| formula | space group | system | lab value | theory | remark | result |
|---|---|---|---|---|---|---|
| lanthanum lutetium oxide (LaLuO3) | Pnma, #62 | ε_biax = +0.8% in the (010) plane | - | MACE-MPA-0 (machine-learned potential) | - | energy difference ΔE with respect to the unstrained lattice 1.520 meV per atom; ⟨σ∥⟩ (tension positive) 2.070 GPa |
| ordered Hf0.25Zr0.75S2 | P-43m, #215 | - | - | r2SCAN | - | mean atomic volume 20.6 A^3/atom |
| Ni-Mn-Cu compound Ni4MnCu3 | I4/mmm, #139 | under biaxial strain of +1.5% in the (001) plane, other dimensions fixed | - | PBE | - | net spin moment 0.61 μB per atom |
| lead hafnium tin oxide (Pb2HfSnO6) | P4/mmm, #123 | - | - | r²SCAN+rVV10 | - | mean atomic volume 13.7 A^3/atom |
| titanium platinum silicide (TiPtSi) | F-43m, #216 | lattice fixed to that of TiNiSi | - | PBE+SOC | - | VRH Poisson's ratio 0.381; isotropic aggregate VP 6.506 km s⁻¹; isotropic aggregate VS 2.855 km s⁻¹; Debye temperature ΘD from the average sound velocity 394.0 K |
| TiZrNTe2 | - | nanosheet, under an in-plane biaxial strain of +0.75% | - | PBEsol | - | density of states N(E) averaged over approximately EF ± 0.2 eV 0.377 states/eV per atom; energy difference ΔE with respect to the unstrained lattice 1.507 meV per atom; mean normal membrane stress (tension positive) 1.721 N/m |
| VSe2 | - | sheet | - | HSEsol | doubtful: this k-mesh is coarse for a metal | E_vac − EF 5.17 eV |
| Hf5TiC2N4 | P-3m1, #164 | - | - | MACE-MPA-0 (machine-learned potential) | - | C44 171.8 GPa |
| cadmium titanium chloride (CdTiCl6) | - | nanosheet, under an in-plane biaxial strain of +2.4% | - | PBE | - | energy difference ΔE with respect to the unstrained lattice 4.184 meV per atom; mean normal membrane stress (tension positive) 0.586 N/m |
| ordered WS1.75Se0.25 | Pm, #6 | uniaxial [010] strain of +0.5% | - | PBE+D3(BJ) | - | first-shell Se bond distance (max.) 2.529 Å; average strain perpendicular to the loading direction -0.085 % |
| Ru2FeV | Fm-3m | on the lattice of Ru2FeSn | - | PBEsol | - | net spin moment 1.14 μB per atom |
| orthorhombic tridymite (SiO2) | C2221 | -1.5% uniaxial strain along [010] | unstrained SiO2 (C2221): volume 15.08 Å³/atom (diffraction) | SevenNet-0+D3(BJ) (machine-learned potential) | - | mean atomic volume 14.5 A^3/atom |
| gahnite (ZnAl2O4) | - | uniaxial [111] strain of +0.75% | - | HSE06@PBE | - | calculated lowest direct bandgap 5.851 eV |
| tantalum tungsten germanide (Ta2WGe3) | Cmcm, #63 | - | - | r²SCAN+D3(BJ) | - | density of states N(E) averaged over approximately EF ± 0.4 eV 0.593 states/eV per atom |
| SnTe | P63/mmc | - | - | optB86b-vdW | doubtful | effective mass of electrons 1.10 mₑ |
| calcium zinc oxide (CaZnO2) | P3m1, #156 | - | - | rigid-ion Morse (force field) | doubtful: it relaxed to a cell whose proportions differ from the given one's by over 8% | mean atomic volume 15.0 A^3/atom |